Calculated properties

Q: What does PET-OMAD-S+D3(BJ) (machine-learned potential) give for ordered RuGe<sub>0.25</sub>Si<sub>0.75</sub> [R3, no. 146] (ε<sub>biax</sub> = +3% in the (0001) plane)?
A: The cell volume per atom is 13.3 A^3/atom.

Task: estimate the MACE-MPA-0 (machine-learned potential) result for L12 CuNi<sub>3</sub> (8 GPa) (remark: without LO-TO splitting).
Answer: highest optical phonon frequency at Γ 288 1/cm

Task: estimate the DFT (PBEsol) result for 2H-Ag (ε<sub>biax</sub> = -0.75% in the (11-20) plane).
Answer: density of states within about 0.2 eV of the Fermi energy 0.288 states/eV per atom, mean carrier speed at the Fermi energy 12.84 10⁵ m/s, E<sub>strain</sub> 1.041 meV/atom and mean in-plane stress σ<sub>∥</sub> (positive = tensile) -1.256 GPa

Task: estimate the DFT (PBE) result for ScInGaN<sub>3</sub> [P3m1, no. 156] (+1.5% uniaxial strain parallel to [1-100]).
Answer: computed direct band gap 0.854 eV

Q: What does DFT (PBE) give for α-NaOH (-1.5% [100] uniaxial strain, lateral dimensions fixed)?
A: The average nearest-neighbor distance is 1.427 Å, the shortest bond length from Na to its first coordination sphere is 2.341 Å and the maximum first-shell bond length around sodium is 2.429 Å.

Q: What does DFT (r2SCAN) give for tetragonal PbVO<sub>3</sub> (+2.25% biaxial strain in (001), no Poisson relaxation) (remark: doubtful)?
A: The harmonic mean of the directional hole effective masses is 8.106 mₑ.

Q: What does hybrid DFT (HSE06) give for ordered AlP<sub>0.5</sub>Sb<sub>0.5</sub> [P-4m2, no. 115]?
A: The computed direct band gap is 1.231 eV.

Task: estimate the PBE+U result for Sr2Co2Zn5F18 [P-1].
Answer: cell volume per atom 13.1 A^3/atom

Q: What does rev-vdW-DF2 give for GeO [Cmc2<sub>1</sub>, no. 36]?
A: The cell volume per atom is 15.1 A^3/atom.

Experiment gives SiO2 (P41212) at ambient pressure a volume of 14.11 Å³/atom (10 K, diffraction).
Task: estimate the DFT (PBEsol) result for SiO<sub>2</sub> [P4<sub>1</sub>2<sub>1</sub>2, no. 92] (4 GPa).
Answer: cell volume per atom 12.0 A^3/atom

Task: estimate the WC result for Pt<sub>3</sub>Cd<sub>3</sub>Ga<sub>2</sub> [Pmm2, no. 25] (+1.6% uniaxial strain parallel to [001]).
Answer: computed E<sub>gap</sub> 0.00 eV

Q: What does revPBE give for KAlF<sub>4</sub> [I-4m2, no. 119]?
A: The computed E<sub>gap</sub> is 6.45 eV.

Task: estimate the WC result for ordered Cd<sub>0.5</sub>Hg<sub>0.5</sub>S [R3m, no. 160].
Answer: cell volume per atom 24.8 A^3/atom

Task: estimate the DFT (PBEsol) result for Cd5HgZn2Se8 [P3m1] (remark: doubtful: it includes the strain energy of another functional's geometry).
Answer: ΔE<sub>f</sub> -0.50 eV per atom

Q: What does DFT (PBEsol) give for CoNi4Cu5 [P-6m2] (-0.75% biaxial strain in the (0001) plane) (remark: doubtful)?
A: The (0001) out-of-plane strain is 0.452 %.

Q: What does DFT (PBEsol) give for MgZn<sub>2</sub>O<sub>3</sub> [P6<sub>3</sub>mc, no. 186] (+2.4% [1-100] uniaxial strain, lateral dimensions fixed)?
A: The E<sub>strain</sub> is 3.934 meV/atom and the tension-positive uniaxial stress is 4.715 GPa.